DFT results

Crystal	Space group	Case	lab value	Functional	Remark	Result
InGaAlP<sub>3</sub>	P3m1, #156	-	-	GW (G0W0@PBEsol)	-	calculated direct band gap 1.661 eV
SnSi<sub>5</sub>C<sub>6</sub>	C2, #5	(100) in-plane biaxial strain of +2.4%	-	HSE06@PBE	-	calculated direct band gap 2.273 eV
MnZnSe<sub>2</sub>	P-6m2, #187	-	-	PBE	-	net magnetic moment μ 1.24 μ_B/atom
CaSrTi<sub>2</sub>O<sub>6</sub>	P4/mmm, #123	-	-	PBE	-	volume 12.0 A^3/atom
Bi<sub>2</sub>Te<sub>3</sub> (bismuth telluride)	R-3m, #166	-	band gap 0.21 eV	LDA	-	calculated energy band gap 0.18 eV
TiZrO<sub>4</sub>	R-3m, #166	-	TiZrO4 (orthorhombic alpha-PbO2 type, disordered, Pbcn): formation enthalpy -2015 kJ/mol (powder, 298 K, oxide-melt solution calorimetry with tabulated oxide enthalpies)	PBEsol	-	E<sub>form</sub> -3.19 eV per atom
Ga5AlN6	Cm	-	-	GFN1-xTB (tight binding)	without LO-TO splitting	top zone-centre optical mode 516 cm⁻¹
GaSe (gallium selenide)	-	atomically thin sheet, with the lattice vectors of GaTe	-	HSE06	-	IP 6.03 eV
Ta<sub>7</sub>NbC<sub>8</sub>	C2/m, #12	(001) in-plane biaxial strain of +2%	-	PBE	-	volume 11.5 A^3/atom
GeSi<sub>2</sub>	P3m1, #156	-1% [0001] uniaxial strain	-	Tersoff (force field)	without LO-TO splitting	top zone-centre optical mode 516 cm⁻¹
ScGaN2	P4/mmm	-	-	PBEsol	-	bulk elastic modulus 209 GPa
L12 Pt<sub>3</sub>Ag	-	(110) in-plane biaxial strain of +1.5%	-	LDA	-	lowest ω<sub>opt</sub>(Γ) (< 0 if imaginary) 121.0 cm⁻¹